Computed values

crystal & symmetry & system & method & remark & highest optical phonon frequency at Γ [cm-1] & experimental value \\
\hline
Sc$_2$PSe & No. 123 & - & PET-OMAD-S (machine-learned potential) & without LO-TO splitting & 315 & - \\
HgZn2S2Te & Imm2 & - & PET-MAD-S 1.6 (machine-learned potential) & without LO-TO splitting & 285 & - \\
PdGeTe$_4$ & No. 10 & - & vdW-DF-cx & without LO-TO splitting & 176 & - \\
Pd$_3$Sn & No. 59 & constrained to the Ag$_3$Sn lattice & r²SCAN & without LO-TO splitting & 124 & - \\
MoSSe & No. 156 & - & GFN1-xTB (tight binding) & doubtful: it relaxed to a cell whose proportions differ from the given one's by over 8%; without LO-TO splitting & 394 & MoSSe (P3m1): highest zone-centre phonon 442 cm⁻¹ (film, 1 layer, 10 K, Raman) \\
Sr$_2$MgCrO$_6$ & No. 87 & - & r²SCAN & without LO-TO splitting & 790 & - \\
rock-salt mercury sulfide & - & - & PET-MAD-S 1.6 (machine-learned potential) & without LO-TO splitting & 125 & HgS (cinnabar, P3121): highest zone-centre phonon 347.6 cm⁻¹ (powder, Raman spectroscopy) \\
wurtzite GaN & P63mc & - & r²SCAN & without LO-TO splitting & 697 & highest zone-centre phonon 692 cm⁻¹ (300 K, inelastic x-ray scattering) \\
hexagonal cadmium selenide & - & +2% (10$\bar{1}$0) biaxial strain, out-of-plane dimension fixed & PET-OMat-S (machine-learned potential) & without LO-TO splitting & 161 & - \\
Cd2Be4S3Se3 & P3m1 & - & PET-MAD-S 1.6 (machine-learned potential) & without LO-TO splitting & 646 & - \\
ordered W$_{0.5}$Mo$_{0.5}$Rh & No. 47 & - & PBEsol & without LO-TO splitting & 243 & - \\
MgZn$_5$S$_4$Te$_2$ & No. 156 & - & PET-MAD-S 1.6 (machine-learned potential) & without LO-TO splitting & 343 & - \\
cubic perovskite BaNbO3 & Pm-3m & - & LDA & without LO-TO splitting & 586 & - \\
HHgCl$_3$ & No. 2 & - & r2SCAN+D3(BJ) & without LO-TO splitting & 2703 & - \\
Co$_4$Al$_3$Ge & No. 123 & -3% (001) biaxial strain, out-of-plane dimension fixed & PBEsol & without LO-TO splitting & 435 & - \\
ordered Rb$_{0.5}$K$_{0.5}$SbS$_2$ & No. 5 & (001)-plane biaxial strain: -0.8% & HSE06 & without LO-TO splitting & 350 & - \\
Ga$_2$BAs$_3$ & No. 44 & - & PET-MAD-S 1.6 (machine-learned potential) & without LO-TO splitting & 591 & - \\
Na4RaP2 & R-3m & - & PET-MAD-S 1.6 (machine-learned potential) & without LO-TO splitting & 252 & - \\
K$_2$PRb & Fm$\bar{3}$m & - & r²SCAN & without LO-TO splitting & 139 & - \\
Nb$_2$Co$_3$Al & No. 65 & - & PET-OMat-S (machine-learned potential) & without LO-TO splitting & 375 & - \\
Y$_4$Ge$_2$N & No. 139 & - & PBEsol & without LO-TO splitting & 500 & - \\
Y$_2$CuZnP$_2$O$_2$ & No. 115 & constrained to the Y$_2$CuZnAs$_2$O$_2$ lattice & HSE06 & without LO-TO splitting & 527 & - \\
BaPdCuGa & No. 160 & (0001)-plane biaxial strain: -3% & PBEsol & without LO-TO splitting & 239 & - \\
TaAl$_2$ & No. 65 & - & PET-OMat-S (machine-learned potential) & without LO-TO splitting & 335 & - \\